Simulation summary

- molybdite (MoO3): r2SCAN meta-GGA volume 13 Å³/atom; vs expt.: volume 12.69 Å³/atom (diffraction)
- RbNaV2O6 in C2/c: r2SCAN+rVV10 bulk modulus 41 GPa
- TmFe4Ge2 in P42/mnm: r2SCAN meta-GGA energy of formation -0.3 eV/atom
- TlYZrS6 in Imm2: HSE06 hybrid DFT calculated least direct gap 1.81 eV
- crednerite (CuMnO2): r2SCAN+U energy of formation -1.5 eV/atom
- Mg2ZrBr6 in P-3m1: HSE06 hybrid DFT calculated band gap 0.0 eV
- Sc6RhTe2 in P-62m: DFT (PBE) density 5.22 g/cm³, energy above competing phases -15 meV/atom, cohesive energy 4.71 eV/atom, states at Fermi level 1.27 per eV per atom
- CsPrBi2 in R-3m: DFT (PBE) volume 45 Å³/atom
- CrThRuO6 in P-31c: r2SCAN+rVV10 density 7.13 g/cm³, energy above competing phases 68 meV/atom, cohesive energy 6.28 eV/atom
- CeOs5B3 in Pm: r2SCAN meta-GGA density 15.71 g/cm³, energy above competing phases 244 meV/atom, cohesive energy 7.15 eV/atom, states at Fermi level 0.67 per eV per atom
- CoSnWO6 in P42nm: r2SCAN+U energy of formation -1.9 eV/atom
- Pd3S4Cl2 in C2/m: GLLB-SC calculated band gap in GLLB-SC 0.85 eV
- C6Cl6 in P-1: r2SCAN+rVV10 density 2.19 g/cm³, energy above competing phases 71 meV/atom, cohesive energy 4.64 eV/atom
- NaLa5S8 in I-4: r2SCAN meta-GGA density 4.82 g/cm³, energy above competing phases -8 meV/atom, cohesive energy 5.58 eV/atom
- delta′-NbN: HSE06 hybrid DFT calculated band gap 0.0 eV; vs expt.: NbN (δ, cubic, Fm-3m): band gap 0 eV (a metal, no gap)
- 2H-WSe2: rev-vdW-DF2 calculated band gap 0.9 eV; vs expt.: band gap 1.2 eV (2H, bulk, indirect)
- SrFe2O4 in P21/m: r2SCAN+U energy of formation -2.0 eV/atom
- LiNiO2 in C2/m, double counting: following, kelvin: 600: PBEsol+DMFT at 600 K, paramagnetic paramagnet's gap by DMFT 0.0 eV, mass enhancement by DMFT 3.6, electronic heat capacity coefficient γ by DMFT, per formula unit 30.9 mJ/(mol K²), paramagnet's largest lasting local moment along one axis by DMFT 1.1 μB, largest instantaneous local moment along one axis by DMFT 1.43 μB; vs expt.: LiNiO2 (R-3m): band gap 0.4 eV (powder)
- Lu2Hf4O11 in Cm: r2SCAN meta-GGA density 10.21 g/cm³, energy above competing phases 66 meV/atom, cohesive energy 7.61 eV/atom
- TlCuF6 in R-3: r2SCAN+rVV10 calculated least direct gap 1.99 eV
- CsInH2 in Cmcm: r2SCAN meta-GGA net moment 0.0 μB/atom
- GdSn3 in Pm-3m: DFT (PBE) largest atomic moment 6.93 μB, magnetisation 0.00 T, size of the spin polarisation at Fermi level 0.0 %, lead of parallel spins over the best other order -13 meV per magnetic atom
- CrFeNi2 in P42/mmc: r2SCAN meta-GGA calculated band gap 0.0 eV
- Ca3Al2Te2O12 in P1: r2SCAN meta-GGA volume 11 Å³/atom